Ag<sub>2</sub>Au<sub>8</sub>Al<sub>3</sub> (#65) was studied in r2SCAN meta-GGA, where its EFG tensor eigenvalue V<sub>zz</sub> for Ag equals -6.23 ×10²¹ V/m² and its η<sub>Q</sub>(Ag) equals 0.23.
La<sub>3</sub>Rh<sub>4</sub>Ge<sub>4</sub> (#217) was studied in r2SCAN meta-GGA, where its EFG tensor eigenvalue V<sub>zz</sub> for La equals -30.6 ×10²¹ V/m², its η<sub>Q</sub>(La) equals 0.00, its La quadrupolar coupling constant C<sub>Q</sub> (absolute value) equals 153 MHz, its highest La NQR frequency equals 32.7 MHz, its EFG tensor eigenvalue V<sub>zz</sub> for Rh equals -1.25 ×10²¹ V/m² and its η<sub>Q</sub>(Rh) equals 0.00.
Within r2SCAN shifted to the HSE06 gap + SOC, LiLaTh<sub>2</sub>N<sub>4</sub> (#63) is found to have an a-axis refractive index at 589 nm of 3.03, a refractive index n<sub>b</sub> at 589 nm of 2.94 and an index of refraction along c at a wavelength of 589 nm of 2.71.
CrPd<sub>9</sub>Sn<sub>2</sub> (#123) was studied in r2SCAN meta-GGA, where its EFG tensor eigenvalue V<sub>zz</sub> for Cr equals 0.50 ×10²¹ V/m², its η<sub>Q</sub>(Cr) equals 0.00, its Cr quadrupolar coupling constant C<sub>Q</sub> (absolute value) equals 1.82 MHz, its highest Cr NQR frequency equals 0.912 MHz, its EFG tensor eigenvalue V<sub>zz</sub> for Sn equals -0.38 ×10²¹ V/m² and its η<sub>Q</sub>(Sn) equals 0.00.
Co(VO)2(PO4)2 (P21/c) was studied in r2SCAN+U, where its elastic shear modulus equals 58.5 GPa, its modulus of elasticity in tension equals 146 GPa, its Poisson's ratio equals 0.25, its density equals 3.75 g/cc, its inverse volume compressibility equals 87.6 GPa and its universal anisotropy index (5G_V/G<sub>R</sub> + K<sub>V</sub>/K<sub>R</sub> − 6) equals 0.84.
CsNaPbF6 (P312) was studied in r2SCAN meta-GGA, where its conduction-band effective mass equals 1.40 mₑ.
Within r2SCAN+rVV10 shifted to the HSE06 gap, Hg<sub>2</sub>InAlCl<sub>4</sub> (#8) is found to have a calculated absorption onset relative to the band gap of 0.15 eV, a photon energy at which the direct absorption coefficient reaches 10 μm⁻¹ of 1.31 eV, an α<sub>dir</sub>(589 nm) of 17 per μm and an ideal solar conversion efficiency of a 0.5 micron thick PV cell without phonon-assisted absorption of 27.5 %.
RbHgICl<sub>2</sub> (#59) was studied in r2SCAN+rVV10 shifted to the HSE06 gap, where its RI (long-wavelength limit) equals 1.94, its ε<sub>∞</sub> equals 3.75, its index of refraction at 589 nm equals 2.01, its birefringence Δn at long wavelengths equals 0.326, its birefringence at 589 nm equals 0.390 and its Abbe number (ν<sub>d</sub>) equals 18.
Within r2SCAN meta-GGA, CaCu<sub>2</sub>O<sub>4</sub> (#53) is found to have a Cu 3d orbital occupancy per atom of 9.0, an occupied Cu 3d band centre relative to the VBM of -2.90 eV, an O 2p orbital occupancy per atom of 5.0 and an occupied O 2p band centre relative to the VBM of -2.50 eV.
Within r2SCAN+rVV10 shifted to the HSE06 gap, C<sub>17</sub>H<sub>11</sub>Cl<sub>2</sub>N<sub>3</sub>Zn (#2) is found to have a calculated absorption onset relative to the band gap of 0.07 eV, a photon energy at which the direct absorption coefficient reaches 10 μm⁻¹ of 3.04 eV, an α<sub>dir</sub>(589 nm) of 0.00 per μm and an ideal solar conversion efficiency of a 0.5 micron thick PV cell without phonon-assisted absorption of 14.3 %.
Within r2SCAN meta-GGA, Sc<sub>2</sub>RuIr (#225) is found to have an elastic shear modulus of 78.7 GPa, a modulus of elasticity in tension of 204 GPa, a Poisson's ratio of 0.30, a density of 9.71 g/cc, an inverse volume compressibility of 168 GPa and a universal anisotropy index (5G_V/G<sub>R</sub> + K<sub>V</sub>/K<sub>R</sub> − 6) of 0.10.
Within r2SCAN shifted to the HSE06 gap, Bi<sub>3</sub>TaO<sub>7</sub> (#2) is found to have a photon energy at which the direct absorption coefficient reaches 1 μm⁻¹ of 4.02 eV, a calculated absorption onset relative to the band gap of 0.28 eV, a photon energy at which the direct absorption coefficient reaches 10 μm⁻¹ of 4.33 eV, an α<sub>dir</sub>(589 nm) of 0.00 per μm and an ideal solar conversion efficiency of a 0.5 micron thick PV cell without phonon-assisted absorption of 0.0 %.
Within r2SCAN meta-GGA, Ca<sub>2</sub>Zn<sub>4</sub>GaSi<sub>3</sub> (#115) is found to have a density of 4.57 g/cc.
AgZnAl<sub>2</sub> (#160) was studied in r2SCAN meta-GGA, where its Ag-4d N(E<sub>F</sub>) per eV per Ag atom equals 0.023, its Zn-3d N(E<sub>F</sub>) per eV per Zn atom equals 0.006 and its Al-3p N(E<sub>F</sub>) per eV per Al atom equals 0.16.
Within r2SCAN shifted to the HSE06 gap, KGaP2S7 (No. 5) is found to have a refractive index at 589 nm for light polarized nearly perpendicular to the ab plane of 2.24, a refractive index n<sub>b</sub> at 589 nm of 2.38 and a n(589 nm) at 3° from the a axis of 2.42.
InSnSb (#186) was studied in r2SCAN+rVV10, where its Sn 5p-band center vs. E<sub>F</sub> (occupied states) equals -3.51 eV, its Sb 5s orbital occupancy per atom equals 1.6, its Sb 5s-band center vs. E<sub>F</sub> (occupied states) equals -9.48 eV, its Sb 5p orbital occupancy per atom equals 3.4 and its Sb 5p-band center vs. E<sub>F</sub> (occupied states) equals -3.12 eV.
K<sub>7</sub>O<sub>2</sub>I<sub>2</sub>Br (#139) was studied in HSE06 hybrid DFT, where its calculated band-gap energy equals 2.40 eV.
Within r2SCAN+rVV10, AsOF (#4) is found to have a volume of 16.0 Å³/atom.
Within r2SCAN+rVV10, RbK2AgBr4 (No. 63) is found to have a Br 4p orbital occupancy per atom of 5.7 and an occupied Br 4p band centre relative to the VBM of -1.28 eV.
Within r2SCAN meta-GGA, AcRhRuO<sub>6</sub> (#149) is found to have a Rh-4d N(E<sub>F</sub>) per eV per Rh atom of 0.60, an Ac-6d N(E<sub>F</sub>) per eV per Ac atom of 0.019, an Ac-5f N(E<sub>F</sub>) per eV per Ac atom of 0.014, a Ru-4d N(E<sub>F</sub>) per eV per Ru atom of 0.10 and an O-2p N(E<sub>F</sub>) per eV per O atom of 0.088.
UBi<sub>2</sub> (#129) was studied in r2SCAN+rVV10, where its volume equals 30.4 Å³/atom. Experiment gives UBi2 (P4/nmm) a volume of 29.33 Å³/atom (diffraction).
Sb-121 Mossbauer data on NiAgSb<sub>4</sub> (#14) was studied in r2SCAN meta-GGA, where its average isomer shift relative to InSb equals -1.67 mm/s.
Within HSE06 hybrid DFT, ThFe4P12 (Im-3) is found to have a calculated band-gap energy of 1.08 eV.
Tl<sub>2</sub>Ce<sub>2</sub>TiS<sub>6</sub> (#12) was studied in r2SCAN+rVV10, where its volume equals 27.2 Å³/atom.
CuAu<sub>7</sub> (#225) was studied in r2SCAN meta-GGA, where its reflectivity (450 nm) equals 45 %, its reflectivity (550 nm) equals 53 %, its reflectivity (633 nm) equals 82 % and its reflectivity (650 nm) equals 86 %.
RaCdGe (P63/mmc) was studied in HSE06 hybrid DFT, where its calculated band gap with SOC equals 0.00 eV.
Within r2SCAN+U, RbNiPdF<sub>6</sub> (#5) is found to have an E<sub>VBM</sub> − E<sub>VBM</sub>(opposite spin) of 0.88 eV and an E<sub>CBM</sub>(opposite spin) − E<sub>CBM</sub> of 0.52 eV.
Within r2SCAN meta-GGA, Hf<sub>2</sub>Co<sub>4</sub>P<sub>3</sub> (#189) is found to have a μ_0M_s of 0.054 T and a spin polarization P at the Fermi energy of 87 %.
Within r2SCAN + SOC, FeNi (#187) is found to have a magnetic anisotropy constant K of -1.92 MJ/m³, an anisotropy energy E<sub>ani</sub> of -0.13 meV per magnetic atom and a spin magnetisation of 1.79 T. Experiment gives FeNi (Fm-3m) a saturation magnetisation of 1.6 T (300 K, saturation flux density, quasi-static). Experiment gives FeNi (L1_0, P4/mmm) a magnetic anisotropy constant of 1.3 MJ/m³ (298 K).
Dy<sub>8</sub>Rh<sub>5</sub>C<sub>12</sub> (#12) was studied in r2SCAN meta-GGA, where its N(E<sub>F</sub>) equals 0.20 per eV per atom.
Within r2SCAN + SOC, RaIn<sub>2</sub>Po<sub>4</sub> (#97) is found to have a hole-band spin splitting of 1 meV, a VB spin-splitting coefficient α of 0.12 eV Å, a spin-splitting energy ΔE (CB) of 2 meV and a conduction-band spin-splitting constant α of 0.17 eV Å.
Within r2SCAN meta-GGA, HfZrGe2Sb2 (P4mm) is found to have an interband part of Im ε(ω) at a photon energy of 3 eV of 20 and an interband part of Im ε(ω) at a photon energy of 5 eV of 15.